Computed values

SrPbLa2CoTe2O12 in R3 was studied in r2SCAN+rVV10, where its volume equals 13.0 Å³/atom.
SrAsH in R3m was studied in HSE06, where its volume equals 22.4 Å³/atom.
Nb3AlN2 in P6_3/mmc (-2% biaxial strain in the (0001) plane) was studied in HSE06, where its volume equals 12.8 Å³/atom.
Within rev-vdW-DF2, Ge2As2Te5 in P-3m1 is found to have a volume of 27.6 Å³/atom.
PbSi4 in Imm2 was studied in PET-OMAD-S (machine-learned potential), where its volume equals 23.2 Å³/atom.
PbBiPO6 in P312 was studied in SevenNet-0 (machine-learned potential), where its volume equals 14.1 Å³/atom.
Within PBEsol, BaZrSe3 in I4/mcm is found to have a volume of 27.4 Å³/atom.
InGaAl5P7 in R3m was studied in PET-OMat-S (machine-learned potential), where its volume equals 21.6 Å³/atom.
In3Ag2Co2Sb3 in P3m1 (at 8 GPa) was studied in AM05, where its volume equals 19.1 Å³/atom.
Y2Ag2Cd3 in C2/m was studied in PBEsol, where its volume equals 21.9 Å³/atom.
Within r2SCAN+SOC, In8P7Sb in P-4m2 is found to have a volume of 26.8 Å³/atom.
Within SevenNet-l3i5 (machine-learned potential), Co2IrNi3Ga2 in P-4m2 is found to have a volume of 12.0 Å³/atom.
Within PET-OMat-S (machine-learned potential), HfCuSn in P-62m is found to have a volume of 18.7 Å³/atom.
Within PBEsol, Cr2TiTaN4 in Cm is found to have a volume of 9.2 Å³/atom.
Within PET-OMat-S (machine-learned potential), HfTiMoPd in P4mm (+1.2% biaxial strain in the (001) plane) is found to have a volume of 17.3 Å³/atom.
Within vdW-DF-cx, Pd2Ag in I4/mmm is found to have a volume of 15.4 Å³/atom.
Within PBEsol, Ge6Si3C in I-4m2 is found to have a volume of 19.5 Å³/atom.
Within HSE06, Au2NbSe in R-3m is found to have a volume of 20.4 Å³/atom.
When GdTaO4 (P2/c) is measured, the volume is 12.61 Å³/atom (diffraction). fergusonite GdTaO4 in C2/c was studied in PBEsol, where its volume equals 12.4 Å³/atom.
In the lab, UAu2 (P-3m1) shows a volume of 20.30 Å³/atom (diffraction). UAu2 in Cmmm was studied in SevenNet-l3i5 (machine-learned potential), where its volume equals 20.7 Å³/atom.
Ni5GaP in P4/mmm (-2% biaxial strain in the (100) plane) was studied in HSE06, where its volume equals 11.0 Å³/atom.
Within MS-PBEl, ZrZn2Sb in I-4m2 is found to have a volume of 18.4 Å³/atom.
Within MACE-MPA-0 (machine-learned potential), SrBaO4 in C2/m is found to have a volume of 16.1 Å³/atom.
Within PET-OMat-S (machine-learned potential), Ba2CuPd3Zn4 in C222 is found to have a volume of 21.6 Å³/atom.